Calculated properties

With DFT (PBEsol), we obtain for a (1 1 0)-oriented surface of cubic CoVSi (F-43m, #216) (5.7 Å thin film) (remark: doubtful: it includes the strain energy of another functional's geometry) a surface energy of 2.9 J/m^2. With DFT (r2SCAN), we obtain for a (1 0 0)-oriented surface of monoclinic CoRuGeSi (P21, #4) (9.2 Å thin film) (remark: doubtful) a vacuum work function of 4.4 eV. Calculations on a neutral selenium monovacancy in beta-indium(II) selenide (32-atom simulation cell) with r2SCAN+D3(BJ) (remark: doubtful) yield a calculated widest gap in the density of states around EF of 0.562 eV. Experiment gives undoped InSe (P63/mmc) a band gap of 1.28 eV. Calculations on a (1 1 0)-oriented surface of cubic zinc monoxide (F-43m, #216) (6.5 Å thin film) with PBE+D4 yield an ionization potential (IP) of 6.0 eV. When ZnO (P63mc) is measured, the ionisation energy is 7.82 eV (photoemission threshold).